Computed values

compound & space group & system & functional & remark & result & measured \\
\hline
(100)-oriented Ti₂Co₄AgAl surface & Cmmm, orthorhombic & slab thickness = 15.1 Å & PET-OMat-S (machine-learned potential) & - & specific surface energy 2.1 J/m² & - \\
TaWN2 & P3m1 & (11-20) surface, 4.5 Å film & DFT (PBEsol) & - & density of electronic states g(E) within roughly 0.2 eV on either side of the Fermi level 0.364 states/eV per atom & - \\
SnAu₂Ag₄In₅ & Cm, monoclinic & - & DFT (PBEsol) & doubtful: the cell and its end members may not have kept one structure & Au₃Ag₄In₅–Sn₃Ag₄In₅ mixing energy (Cm endmembers as reference) 37.17 meV/atom & - \\
alpha-NaH₂N & - & neutral point defect v_{H}, simulation box of 32 atoms & DFT (r2SCAN) & - & average displacement of first-nearest-neighbor atoms away from the defect site 0.035 Å; max. displacement of host atoms 0.829 Å & - \\
CuInS2 & P63/mmc & (11-20) surface, 5.9 Å film & DFT (PBE) & - & average nearest-neighbor distance 2.273 Å; film thickness t from the outermost nuclear positions 4.075 Å; minimum nearest-neighbour distance 2.179 Å & - \\
CaAl2Si2 & - & (11-20) film, about 8 Å thick, with Li for the outermost Ca & hybrid DFT (HSE06) & doubtful: this k-mesh is coarse for a metal & work function Φ 5.1 eV & - \\
ordered GaAs₀.₄Sb₀.₆ & - & (100) slab, thickness ≈ 8 Å, indexed as {110} in the underlying cubic cell & r2SCAN+rVV10 & - & calculated minimum direct band gap 0.956 eV & - \\
(010)-oriented orthorhombic FeTe₂ surface & - & slab thickness = 12.3 Å & RPBE & doubtful: it includes the strain energy of another functional's geometry & specific surface energy 0.8 J/m² & - \\
SiGe & P3m1 & (11-20) surface, 7.9 Å film, hydrogen-capped & DFT (PBE) & - & EA 3.4 eV & - \\
MgZrN2 & R-3m & - & r2SCAN+rVV10 & - & calculated minimum direct band gap 2.476 eV & - \\
GeMoO₃ & - & two-dimensional crystal & DFT (PBE) & doubtful & density of electronic states g(E) within roughly 0.4 eV on either side of the Fermi level 0.456 states/eV per atom & - \\
Pt8GeSi3 & P2/m & neutral Pt vacancy (next to 1 Ge, 6 Pt and 3 Si), 24-atom cell, from the pure elements & DFT (r2SCAN) & doubtful: it includes the strain energy of another functional's geometry & E_f 1.6 eV & - \\
A7 Sb & - & - & PET-MAD-S 1.6 (machine-learned potential) & - & volume 32 Å3/atom & volume 30.21 Å³/atom (299 K, diffraction) \\
MgZnIn4S8 & F-43m & - & rSCAN & doubtful: it includes the strain energy of another functional's geometry & ΔEf -0.9 eV/atom & - \\
AlInGa2O6 & R3 & - & DFT (PBEsol) & - & me* 0.25 m_e & - \\
(110)-oriented CoNiAl₂ surface & Pmm2, orthorhombic & slab thickness = 6.5 Å & DFT (PBE) & - & density of electronic states g(E) within roughly 0.2 eV on either side of the Fermi level 1.012 states/eV per atom & - \\
HfGe₅N₈ & I-4, tetragonal & neutral point defect v_{N} (next to 2 Ge and 1 Hf), 28-atom host supercell, chemical potentials taken from the elemental phases & MACE-MPA-0 (machine-learned potential) & - & E_f 1.2 eV & - \\
Ga₆Se₅S & - & two-dimensional crystal & GLLB-SC & - & calculated band gap Eg 3.0 eV & - \\
Sc3B5AsP7 & Pm & - & DFT (r2SCAN) & doubtful: it includes the strain energy of another functional's geometry & ΔEf -0.4 eV/atom & - \\
TaMoCN & P3m1, trigonal & point defect Ti_{Ta} (next to 6 C), sublattice concentration 1/8 & SevenNet-l3i5 (machine-learned potential) & - & energy of substitution -1.2 eV & - \\
(11-20)-oriented ZrMoN₂ surface & P-6m2, hexagonal & slab thickness = 9.0 Å & DFT (PBE) & - & work function Φ 3.7 eV & - \\
In3GaN4 & Cm & (010) surface, 5.2 Å film & PBEsol+D3(BJ) & - & EA 4.6 eV & - \\
CuAlTe2 & R-3m & (11-20) surface, 5.9 Å film & DFT (r2SCAN) & - & work function Φ 4.5 eV & - \\
(010)-oriented W₂Co₂BP surface & Pmn2₁, orthorhombic & slab thickness = 5.8 Å & PW91 & - & density of electronic states g(E) within roughly 0.2 eV on either side of the Fermi level 1.041 states/eV per atom & - \\
(100)-oriented YNbO₄ surface & P2₁, monoclinic & slab thickness = 5.2 Å & DFT (PBE) & - & average nearest-neighbor distance 1.987 Å; film thickness t from the outermost nuclear positions 4.328 Å; minimum nearest-neighbour distance 1.835 Å & - \\
InCl & - & (001) slab, approx. thickness 9 Å, Li instead of the outermost In & hybrid DFT (HSE06) & - & valence band maximum below the vacuum level 6.3 eV & - \\
Hf₆O & P-31c, trigonal & neutral point defect Hᵢ, simulation box of 42 atoms & DFT (PBEsol) & - & density of electronic states g(E) within roughly 0.4 eV on either side of the Fermi level 0.608 states/eV per atom & - \\
ordered In₀.₃₇₅Ga₀.₃₇₅Al₀.₂₅P & C2, monoclinic & - & GFN1-xTB (tight binding) & - & bulk modulus B0 71 GPa & - \\
Zn2PBr & R3m & Si substituting for P, under +1% of biaxial strain in the (0001) plane (on the ordered crystal's own axes), 1 in 7 & vdW-DF & doubtful: it includes the strain energy of another functional's geometry & energy of substitution 1.7 eV & - \\
(010)-oriented ordered ZnS₀.₇₅Se₀.₂₅ surface & Cm, monoclinic & slab thickness = 7.7 Å & PBE0@PBE & - & calculated minimum direct band gap 4.438 eV & - \\
AgAl & P-6m2, hexagonal & point defect Pd_{Ag}, 12.5% Pd substitution & DFT (PBE) & - & density of electronic states g(E) within roughly 0.4 eV on either side of the Fermi level 0.267 states/eV per atom & - \\
NbWAl₁₀ & P312, trigonal & point defect Zr_{Nb}, sublattice concentration 1/4 & DFT (PBE) & - & energy of substitution 0.4 eV & - \\